Calculated properties

compound  space group  case  method  remark  result  measured
RbCrSe2  R-3m  -  OFR2  -  largest on-site spin moment 3.068 Bohr magnetons  -
Sr2LaRuO6  P4/mmm  -  DFT-r2SCAN  -  largest on-site spin moment 2.124 Bohr magnetons  -
VSn2PtSe8  P3m1  +1.6% uniaxial strain parallel to [0001]  DFT-HSE06  -  largest on-site spin moment 1.527 Bohr magnetons  -
CuAgIrBr6  R3  +1.2% biaxial strain in the (0001) plane  HSE06+D3(BJ)  -  largest on-site spin moment 0.352 Bohr magnetons  -
Mn2Hg2SeTe3  Cm  on the lattice of Zn2Hg2SeTe3  DFT-HSE06  -  largest on-site spin moment 4.484 Bohr magnetons  -
CrRuP  Pnma  -  DFT-r2SCAN  -  largest on-site spin moment 3.268 Bohr magnetons; median photon energy of the optical transitions 1.989 eV  -
Mg2In3MnS8  R-3m  under an applied pressure of 0.5 GPa  DFT-HSE06  -  largest on-site spin moment 4.183 Bohr magnetons  -
Mn4Se2STe  I-42m  -  DFT-r2SCAN  not the ground state  largest on-site spin moment 4.483 Bohr magnetons  -
Ti4IrCo  P4/mmm  +3.6% [100]/[001] shear strain  MGGAC  doubtful  largest on-site spin moment 1.211 Bohr magnetons  -
CsK2Cr3Te6  C2/m  magnetic ordering: ferromagnetic  DFT-HSE06  -  largest on-site spin moment 3.428 Bohr magnetons  -
PdCo3  P63/mmc  parallel (FM) spin order  DFT-HSE06  -  largest on-site spin moment 2.193 Bohr magnetons  -
MoTlOCl4  C2  +2% uniaxial strain parallel to [001]  rev-vdW-DF2  -  largest on-site spin moment 0.772 Bohr magnetons; strain-induced change in total energy 0.732 meV/atom; tension-positive uniaxial stress 0.578 GPa  -
Ni2SiO4  Fd-3m  -  HLE17  -  largest on-site spin moment 1.596 Bohr magnetons  Ni2SiO4 (Pnma): ordered moment 2.03 μB (for Ni, 2 K, neutron powder diffraction)
MnVO4  Pmc21  -  DFT-HSE06  -  largest on-site spin moment 2.829 Bohr magnetons  -
IrTl2AsO8  Cmmm  -  DFT-HSE06  -  largest on-site spin moment 1.175 Bohr magnetons  -
K2MnCl4Br2  I4/mmm  [001] axis strained by +2.4%, remaining dimensions unchanged  WC  -  largest on-site spin moment 2.941 Bohr magnetons  -